At the GFN1-xTB (tight binding) level, Ti6O in P-31m (under uniaxial strain of -1% in the [11-20] direction) (remark: without LO-TO splitting) shows a highest zone-center phonon of 316 cm-1.
According to HSE06+D3, tetradymite-type Te2Bi2Se in R-3m has a calculated band gap of 0.64 eV. Experimentally, it has a band gap of 0.3 eV (kawazulite, rhombohedral tetradymite-type, single crystal, 295 K, infrared reflectance with Kramers-Kronig analysis).
At the HSE12s level, Hf2S in P-3m1 shows a volume of 19.3 Å³/atom.
At the DFT-r2SCAN level, Ir3Ru3MoTa in P-6m2 shows a resistivity at 300 K of 17.5 μΩ cm.
At the DFT-HSE06 level, Cs2RbMg3H9 in R-3m (-1% uniaxial strain along [11-20]) shows a lattice constant c of 22.22 Å, a density of 2.985 g/cm³, a mean distance to the nearest neighbour of 2.212 Å, a shortest distance from Rb to its first shell of neighbours of 3.045 Å, a longest distance from Rb to its first shell of neighbours of 3.169 Å and a mean transverse strain of 0.171 %.
At the DFT-r2SCAN level, CaSn2Sb in P4/mmm (-4.5% biaxial strain in the (001) plane) (remark: without LO-TO splitting) shows a highest zone-center phonon of 206 cm-1.
According to MACE-MPA-0 (machine-learned potential), AuHf5 in P4/mmm has a formation energy of -0.17 eV/atom.
At the DFT-PBEsol level, RbNaAg2Se2 in P-3m1 (remark: without LO-TO splitting) shows a highest zone-center phonon of 167 cm-1.
According to DFT-HSE06, Be2Zn3Se5 in R3m has a volume of 20.7 Å³/atom.
According to DFT-r2SCAN, Zn5MgS4Se2 in P3m1 has a lowest optical phonon at the zone centre (negative if imaginary) of 36.00 cm⁻¹, a mean electronic relative permittivity of 5.381, a long-wavelength refractive index (mean over directions) of 2.320 and a birefringence (extraordinary less ordinary index) of -0.004.
According to DFT-PBEsol, GaB3N3As in P3m1 (remark: without LO-TO splitting) has a highest zone-center phonon of 1080 cm-1.
At the DFT-r2SCAN level, MgP2O6 in C2/m shows a mean distance from the P site to its 5 nearest neighbours of 1.663 Å.
According to DFT-HSE06, TaCrSrBaO6 in F-43m (at a pressure of 6 GPa) (remark: not the ground state) has a lattice constant a of 7.881 Å, a density of 7.516 g/cm³, a mean distance to the nearest neighbour of 2.132 Å, a shortest distance from O to its first shell of neighbours of 1.968 Å, a longest distance from O to its first shell of neighbours of 1.972 Å and a change in volume of -3.061 %.
According to DFT-HSE06, TlPS2Se2 in P1 (at the lattice parameters of InPS2Se2) has a calculated band gap of 2.10 eV.
At the SevenNet-l3i5 (machine-learned potential) level, Al4La4SeS in C2/m (remark: without LO-TO splitting) shows a highest zone-center phonon of 373 cm-1.
According to HSE06+D3, Ba4Cl3FAt4 in I-42m has a calculated band gap of 4.28 eV.
At the DFT-PBEsol level, chalcopyrite InAgTe2 (under uniaxial strain of +0.75% in the [110] direction) shows a volume of 33.1 Å³/atom. As measured, unstrained InAgTe2 (I-42d) has a volume of 33.02 Å³/atom (diffraction).
At the DFT-HSE06 level, Ag3Ir in Pm-3m (remark: doubtful: it includes the strain energy of another functional's geometry) shows a formation energy of 0.49 eV/atom.
According to DFT-PBEsol, rock-salt HfC in Fm-3m has a Poisson's ratio (Hill average) of 0.197, a longitudinal speed of sound in a polycrystal of 6.299 km/s, a transverse speed of sound in a polycrystal of 3.868 km/s and an elastic Debye temperature of 552.0 K. When HfC (Fm-3m) is measured, the Poisson's ratio is 0.166 (ceramic) and the Debye temperature is 461 K (NaCl type, 298 K, diffraction, X-ray Debye-Waller factors).
At the MS1 level, VAg3 in Pm-3m shows a density of states within about 0.2 eV of the Fermi level of 0.502 states/eV per atom, a mean Fermi velocity of 4.792 10⁵ m/s, a spin polarisation near the Fermi level of 14.62 % and a largest spin moment on one atom of 2.568 μB.
According to DFT-PBEsol, Ag2Ba2SeTeCl2 in P4mm has an elastic Debye temperature of 176.4 K.
At the LAK level, B11 AuTi in P4/nmm shows a volume of 17.6 Å³/atom. As measured, AuTi (Pm-3m) has a volume of 17.23 Å³/atom (diffraction).
According to r²SCAN+SOC, AlLu in Pm-3m (under uniaxial strain of -1.6% in the [001] direction) has a density of states within about 0.2 eV of the Fermi level of 0.365 states/eV per atom, a mean Fermi velocity of 6.848 10⁵ m/s, an energy relative to the unstrained cell of 0.643 meV/atom and a uniaxial stress, positive in tension of -0.607 GPa.
According to DFT-PBEsol, Mg2Ge2PSb3 in C2 has a hole mass (harmonic mean over directions) of 0.117 m_e, a shear modulus (Hill average) of 19.53 GPa, a Young's modulus (Hill average) of 51.56 GPa, a highest zone-centre vibration of the computed cell of 348.5 cm⁻¹, a Poisson's ratio (Hill average) of 0.320 and a longitudinal speed of sound in a polycrystal of 4.138 km/s.
According to DFT-PBEsol, Cu2AgAsS4 in I-42m has a formation energy of -0.20 eV/atom.
According to DFT-r2SCAN, Al4As3Sb in Pmm2 (+1% biaxial strain in the (001) plane, other dimensions held) has a mean distance to the nearest neighbour of 2.503 Å, a shortest distance from Al to its first shell of neighbours of 2.466 Å and a longest distance from Al to its first shell of neighbours of 2.658 Å.
According to DFT-r2SCAN, Ta2GeC in R3m (remark: without LO-TO splitting) has a highest zone-center phonon of 621 cm-1.
According to MACE-MPA-0+D3(BJ) (machine-learned potential), SnSc2PbO6 in R3 has a lowest optical phonon at the zone centre (negative if imaginary) of 86.34 cm⁻¹.
At the DFT-HSE06 level, Zn2SSe in Pmn21 shows a calculated smallest direct gap of 2.758 eV.
According to MVS, Na4BaSb2 in R-3m has an electron effective mass of 0.43 m_e.
According to r²SCAN+D4, In4P2AsSb in R3m has a volume of 28.4 Å³/atom.
At the DFT-PBEsol level, In3BP3Sb in Amm2 shows a calculated band gap of 0.30 eV.